DFT results

crystal, space group, case, method, remark, result, expt.
trigonal PbGe7, "P3m1, no. 156", -, PBE, -, min. optical phonon freq. at Γ (imag. as negative) 30.67 cm-1, -
hexagonal LiZnSb, P63mc, -, PBEsol, -, unit-cell edge length a 4.396 angstrom; unit cell dimension c 7.109 angstrom; volumetric mass density 5.418 g/cm³; mean NN distance 2.710 angstrom, "a = 4.431, c = 7.157 Å (GaGeLi type, diffractometer), density 5.222 g/cm³ (GaGeLi type)"
GeSi2O6, C222, -, PET-OMAD-S+D3(BJ) (machine-learned potential), -, volume per atom 14.5 A^3/atom, -
α-PbO2-type GeO2, Pbcn, -, rigid-ion Morse (force field), -, volume per atom 9.3 A^3/atom, GeO2 (P42/mnm): volume 9.21 Å³/atom (diffraction)
WMoO6, P4cc, -0.5% biaxial strain in the (100) plane, PBEsol, -, theoretical bandgap energy 0.82 eV, -
trigonal Sn2CuCo, "P-3m1, no. 164", -, PBE, -, "near-Fermi-level density of states (DOS, window half-width ≈ 0.2 eV) 0.623 states/eV per atom; mean Fermi speed 5.543 10⁵ m/s", -
orthorhombic Mo2Se3Te, "Pmm2, no. 25", "(010) biaxial strain, ε = -2.25%", LDA, -, theoretical bandgap energy 0.34 eV, "Mo2Se3Te (alloy, P63/mmc): optical gap 1.42 eV (1 layer, photoluminescence peak)"
tetragonal VMnNaF6, "P42nm, no. 102", "(001) biaxial strain, ε = -0.5%", LDA, -, "near-Fermi-level density of states (DOS, window half-width ≈ 0.4 eV) 0.457 states/eV per atom; spin polarization near the Fermi level 100 %; maximum spin magnetic moment on a single atom 4.089 μB", -
ScGa2BN4, Cm, at 5 GPa, r²SCAN, -, theoretical direct band gap 2.653 eV, -
monoclinic Cd4CaBaSb4, "P2/m, no. 10", "ε_[010] = +4.5%, uniaxial", r²SCAN, doubtful, "near-Fermi-level density of states (DOS, window half-width ≈ 0.2 eV) 0.022 states/eV per atom", -
rhombohedral Al5P3As2, "R3m, no. 160", -, GFN1-xTB (tight binding), without LO-TO splitting, top zone-centre optical mode 426 cm-1, -
rhombohedral Ge3Si3N8, "R3, no. 146", -, PET-OMat-S (machine-learned potential), without LO-TO splitting, top zone-centre optical mode 880 cm-1, -